{"formula": "monoclinic PbSnTeSe", "sg": "P2_1/m, #11", "case": "[100]–[010] shear strain: +2.4%", "xc": "DFT-r2SCAN", "softest optical mode frequency at q = 0 (negative if unstable) [cm⁻¹]": -38.70}
{"formula": "tetragonal W2Ru3Al", "sg": "P4/mmm, #123", "case": "fixed Ti2Ru3Al cell", "xc": "DFT-PBEsol", "calculated band gap E_g [eV]": 0.0}
{"formula": "monoclinic AgSbS", "sg": "C2/m, #12", "case": "pressurized to 3 GPa", "xc": "PET-MAD-S 1.6+D3(BJ) (machine-learned potential)", "softest optical mode frequency at q = 0 (negative if unstable) [cm⁻¹]": 41.14}
{"formula": "rhombohedral Sr3Bi2O8", "sg": "R-3m, #166", "xc": "HISS+SOC", "calculated min. direct gap [eV]": 3.916, "hole conductivity effective mass (directional harmonic mean) [m_e]": 1.100}
{"formula": "nickel orthosilicate spinel", "xc": "DD-r²SCANH", "net magnetization [μB/atom]": 0.6}
{"formula": "rhombohedral ordered MgAl0.5Ga1.5O4", "sg": "R-3m, #166", "xc": "MACE-MPA-0 (machine-learned potential)", "bulk modulus [GPa]": 164}
{"formula": "rhombohedral BiFeO3", "sg": "R3c", "case": "+2% biaxial strain in the (10-10) plane", "xc": "PET-OMat-S (machine-learned potential)", "atomic volume [Å³ per atom]": 13, "experimental value": "unstrained BiFeO3 (R3c): volume = 12.47 Å³/atom (295 K, diffraction)"}
{"formula": "In2GaP3", "sg": "I-4m2", "case": "at 4 GPa", "xc": "DFT-HSE06", "calculated min. direct gap [eV]": 1.955}
{"formula": "tetragonal PtNi2Ge3", "sg": "P4/mmm, #123", "xc": "PET-OMat-S (machine-learned potential)", "C11 [GPa]": 131.1, "C12 [GPa]": 126.2, "C13 [GPa]": 121.3, "C33 [GPa]": 125.8, "C44 [GPa]": -8.47}
{"formula": "tetragonal ordered Sc0.6In0.4N", "sg": "I4/mmm, #139", "xc": "DFT-r2SCAN", "atomic volume [Å³ per atom]": 12}
{"formula": "TaNb3C3", "sg": "R3m", "xc": "MACE-MPA-0 (machine-learned potential)", "G_VRH [GPa]": 73.88, "E_Hill [GPa]": 203.8, "C11 [GPa]": 484.0, "C12 [GPa]": 195.6, "C13 [GPa]": 190.0, "C33 [GPa]": 417.7}
{"formula": "monoclinic Y4ZrScZn6", "sg": "C2/m, #12", "xc": "SevenNet-l3i5 (machine-learned potential)", "G_VRH [GPa]": 25.91, "E_Hill [GPa]": 68.68, "ν_H": 0.325, "longitudinal wave speed c_L in a polycrystal [km s⁻¹]": 4.200, "transverse acoustic velocity v_T in polycrystalline form [km s⁻¹]": 2.137, "elastic-constant Debye temperature T_D [K]": 256.1}
{"formula": "rhombohedral Hf2VC2", "sg": "R-3m, #166", "xc": "r²SCAN+D3(BJ)", "calculated band gap E_g [eV]": 0.0}
{"formula": "hexagonal LaPtSn", "sg": "P-6m2, #187", "case": "biaxial ε_∥ = -2.4%, (11-20) plane", "xc": "DFT-HSE06", "softest optical mode frequency at q = 0 (negative if unstable) [cm⁻¹]": 85.96}
{"formula": "ZrGeO4", "sg": "I41/a", "xc": "HSE06+BSE", "E_b (lowest direct exciton) [eV]": 0.493, "lowest bright exciton energy [eV]": 5.451, "n at 589 nm including e–h interaction": 2.189}
{"formula": "orthorhombic LaZr3N4", "sg": "Cmmm, #65", "xc": "DFT-PBEsol", "ΔH_f [eV/atom]": -1.7}